Formula & Symmetry & Case & Theory & Remark & Calculated band-gap energy [eV] & lab value \\
\hline
CsRbHg2 & P-1 & - & HSE06 hybrid DFT & - & 0.00 & - \\
PbSnO₃ (lead metastannate) & C2/m & (100) surface plane, 6.3 Å thin film & DFT (PBEsol) & - & 2.62 & bulk PbSnO3 (Fd-3m): band gap = 2.8 eV (powder, UV-vis diffuse reflectance) \\
Pt2NiAg & - & (11-20) film, about 8 Å thick, with Cu for the outermost Ag & HSE12 & - & 0.00 & - \\
titanium carbide Ti₆C₅ & - & (110) surface slab, roughly 9 Å in thickness, outermost Ti sites occupied by Nb & HISS & - & 0.00 & - \\
F₂HfO₆P₂ & P-3m1 & two-dimensional (2D) nanosheet, 2L & HSE06+D3 & - & 6.78 & - \\
AsHfPTi(11-20) surface & P-3m1 & 9.0 Å thin film & HSE06 hybrid DFT & - & 0.00 & - \\
NaAlPb2O6 & R3 & - & DSH & - & 2.12 & - \\
MgLa₂ intermetallic & P4/mmm & (110) surface plane, 7.9 Å thin film & HSEsol & - & 0.00 & - \\
AgF & P63/mmc & (10-10) surface, 7.9 Å film & HSE06 hybrid DFT & - & 1.33 & bulk AgF (Fm-3m): band gap = 2.8 eV (4.8 K) \\
tantalum molybdenum silicide TaMoSi & Ima2 & (010) surface plane, 9.0 Å thin film & HSE06 hybrid DFT & - & 0.00 & - \\
SSb₂Sc₃(11-20) surface & P-3m1 & 5.9 Å thin film & HSE06 hybrid DFT & - & 0.00 & - \\
Ba₂S₃SeTi(010) surface & Immm & 4.9 Å thin film & HSE06 hybrid DFT & - & 2.10 & - \\
BrCoSe & Pmmn & two-dimensional (2D) nanosheet, layer number N = 1 & r2SCAN meta-GGA & - & 0.00 & - \\
HfCu₃ intermetallic & Pmmn & - & HSE06 hybrid DFT & - & 0.00 & - \\
Nb₃WMo₂ intermetallic & - & (010) surface slab, ~8 Å thick ({100} of the parent tetragonal lattice) & SOGGA & - & 0.00 & - \\
TaW₂Mo intermetallic & Immm & (010) surface plane, 4.5 Å thin film & DFT (PBEsol) & - & 0.00 & - \\
NbPtSi & Pnma & (110) surface, 4.9 Å film & HSE06 hybrid DFT & - & 0.00 & - \\
Nb₂Co₇ intermetallic & - & (001) surface slab, ~12 Å thick & r2SCAN meta-GGA & doubtful & 0.00 & - \\
F₂O₆P₂Te & P-3 & - & HSE06+D3 & - & 5.14 & - \\
Br₃ClI₄Zr₄ & P1 & - & HSE06+D3(BJ) & - & 0.75 & - \\
titanium tungsten molybdenum carbide Ti₂WMoC₄ & R3m & (11-20) surface plane, 7.6 Å thin film & r2SCAN meta-GGA & - & 0.00 & - \\
SrLaCuSe3 & P21/m & (010) surface, 10.3 Å film & SG4 & - & 1.08 & - \\
Sc₄FeZn₃ intermetallic & P4/mmm & (110) surface plane, 9.1 Å thin film & HSE06 hybrid DFT & - & 0.00 & - \\
MnCoGa intermetallic & I4mm & (100) surface plane, 4.4 Å thin film & r2SCAN meta-GGA & - & 0.00 & - \\